Simulation summary

Compound & Symmetry & System & Functional & Result & expt. \\
\hline
Te & - & (0001) film, about 14 Å thick, with Se for the outermost Te & PBE & density of electronic states g(E) within roughly 0.2 eV on either side of the Fermi level 0.320 states/eV per atom & - \\
(100) orthorhombic TiMoCu₂ surface & Pmn2₁ & 8.8 Å film & PBE & mean nearest-neighbour (NN) spacing 2.506 Å; film thickness t from the outermost nuclear positions 7.402 Å; minimum nearest-neighbour distance 2.423 Å & - \\
orthorhombic AlB₂N₃ & Amm2 & - & HSE06@PBE & calculated electronic band gap 4.54 eV & - \\
monoclinic BiSbSe₃ & Cm & two-dimensional (2D) nanosheet, 2 layers & PBE+D3(BJ) & calculated direct band gap 0.507 eV & - \\
(001) rock-salt YSb surface & Fm3̄m & 9.2 Å film & PBEsol & work function Φ 3.96 eV & - \\
orthorhombic InCrO₂Cl₂ & Pmm2 & vanadium on the chromium site, 1 in 4 & rev-vdW-DF2 & total spin moment per cell 11 μB; maximum atom-resolved spin moment 2.964 μB & - \\
(010) orthorhombic PtPdGeSi surface & Pmc2₁ & 12.2 Å film & MACE-MPA-0 (machine-learned potential) & surface energy per unit area 1.44 J/m² & - \\
2H-WSSe & - & - & SevenNet-0+D3(BJ) (machine-learned potential) & volume 18.5 Å3/atom & - \\
SrMgScCd & P4mm & - & LDA & enthalpy of formation -0.16 eV atom⁻¹ & - \\
ZnAl2O4 spinel & Fd-3m & - & MACE-MPA-0+D3(BJ) (machine-learned potential) & volume 9.6 Å3/atom & volume 9.44 Å³/atom (diffraction) \\
monoclinic Al₅GaAs₂Sb₄ & C2 & - & PET-OMat-S (machine-learned potential) & bulk elastic modulus 52 GPa & - \\
HfSSe & P-3m1 & - & rev-vdW-DF2 & calculated largest gap near EF 0.217 eV; calculated E_LUMO − E_HOMO 0.217 eV & - \\
TiGaCl₆ & - & neutral titanium monovacancy in a sheet, 32-atom cell & PBE & calculated largest gap near EF 1.958 eV; calculated E_LUMO − E_HOMO 1.958 eV & - \\
Hf & Cmcm & - & PET-OMAD-S (machine-learned potential) & volume 21.7 Å3/atom & Hf (P63/mmc): volume 22.38 Å³/atom (diffraction) \\
WMoGeSi3 & P4mm & (110) surface, 9.1 Å film & PBEsol & work function Φ 4.38 eV & - \\
(001) orthorhombic WMo₂Si₆ surface & Immm & 14.4 Å film & MACE-MPA-0 (machine-learned potential) & surface energy per unit area 2.64 J/m² & - \\